crystal; space group; case; theory; remark; result; experimental value
K2NbO3F; No. 107; -; HSE06; -; formation energy from the elements -2.66 eV atom⁻¹; -
CsSr2LaRu4Ir4Si4As4; No. 123; -; r2SCAN; -; "mass density 8.52 g/cm3; energy above the lowest-energy combination of other phases 27 meV/atom; atomization energy per atom 5.43 eV atom⁻¹; Fermi-level density of states 0.40 per eV per atom"; -
Na10TaGaP6; No. 7; -; r2SCAN; -; calculated E_g 1.75 eV; -
CeThO4; I41/amd; (112) surface; r2SCAN; -; surface energy σ 0.91 J/m^2; -
Hf4AsN4Te; No. 65; -; r2SCAN; -; formation energy from the elements -1.47 eV atom⁻¹; -
SrNiO2; No. 19; (001) surface, NM calculation; r2SCAN; -; surface energy σ 0.80 J/m^2; -
Mg2BeZn3P4; No. 164; -; r2SCAN; -; cell volume per atom 16.6 Å³/atom; -
Y3GaS6; No. 36; -; HSE06; -; "calculated smallest direct band-gap energy E_g,dir 3.11 eV; calculated E_g (with SOC) 3.08 eV"; band gap 2.88 eV (powder, optical absorption edge)
HgTiTeO6; No. 149; -; r2SCAN; -; formation energy from the elements -1.66 eV atom⁻¹; -
Cu7Ta2Nb3VO18; No. 12; -; r2SCAN; the magnetic order is undecided; total magnetic moment per atom 0.03 μB/atom; -
GaAl4As3P2; P21; -; HSE06; -; cell volume per atom 21.9 Å³/atom; -
BiPtTe; P3m1; -; r2SCAN+D4; -; "rigidity modulus 18 GPa; modulus of elasticity 48 GPa"; -
Re3TcC2; P-6m2; -; r2SCAN; -; total magnetic moment per atom 0.00 μB/atom; -
Zr2ZnGa5; I4/mmm; -; r2SCAN; -; "rigidity modulus 70 GPa; modulus of elasticity 172 GPa"; -
Tl2CS3; C2/c; -; evGW0 from r2SCAN; -; evGW0 direct band gap 2.89 eV; -
RbMoO3; No. 221; compare: mixture; PBEsol against the same mixture relaxed again; -; energy above the competing phase assemblage at the GGA-PBEsol level 58 meV/atom; -
Nd7B8C8Te2SeS2; No. 1; -; r2SCAN+rVV10; -; bulk modulus B 113 GPa; -
YCu; No. 63; -; r2SCAN; -; "rigidity modulus 16 GPa; modulus of elasticity 46 GPa"; -
CaHgSn2P2; No. 164; -; r2SCAN+rVV10; -; formation energy from the elements -0.47 eV atom⁻¹; -
YSc2PbN; No. 123; -; r2SCAN; -; bulk modulus B 103 GPa; -
Cu2MoO6; No. 136; -; r2SCAN+U; -; "largest local moment 0.94 μ_B; μ_0M 0.00 T; energy change from FM to the most stable non-FM ordering -105 meV per magnetic atom"; -
Ir(HF2)3; Im-3; -; r2SCAN+rVV10; -; formation energy from the elements -1.53 eV atom⁻¹; -
KSiTe2; Fmm2; -; HSE06; -; "calculated smallest direct band-gap energy E_g,dir 2.25 eV; calculated E_g (with SOC) 1.99 eV"; -
Ir3Cu3Ga8; No. 221; (211) surface; r2SCAN; -; surface energy σ 0.74 J/m^2; -
Sr6Ca3Sn7Se16; Pm-3n; (210) surface; r2SCAN+rVV10; -; surface energy σ 0.57 J/m^2; -
Ac2Ti3O9; I4/mcm; -; r2SCAN; -; "rigidity modulus 72 GPa; modulus of elasticity 191 GPa"; -
half-Heusler ZrNiSn; F-43m; -; r2SCAN; -; "mass density 7.81 g/cm3; energy above the lowest-energy combination of other phases -204 meV/atom; atomization energy per atom 5.29 eV atom⁻¹"; density 7.81 g/cm³ (MgAgAs type, X-ray density, X-ray powder diffraction)
FeCo2Ge4; No. 12; (20-1) surface; r2SCAN; -; surface energy σ 1.33 J/m^2; -
RbKPbSnBr2Cl4; No. 11; -; G0W0 from r2SCAN (with r2SCAN's spin-orbit coupling added); -; "calculated direct bandgap E_g,dir (G0W0 with SOC) 4.07 eV; calculated G₀W₀+SOC gap difference E_g(direct) − E_g(fundamental) 0.06 eV"; -
ordered In0.5Ga0.5HfSe3; No. 156; -; HSE06; -; calculated E_g 1.06 eV; -
β-Fe2Mo3O12; -; -; HSE06; -; calculated smallest direct band-gap energy E_g,dir 3.92 eV; -
Sc37Si30S7; Cmm2; -; r2SCAN, for its lowest face; -; "surface energy 0.38 J/m^2; WF 3.29 eV"; -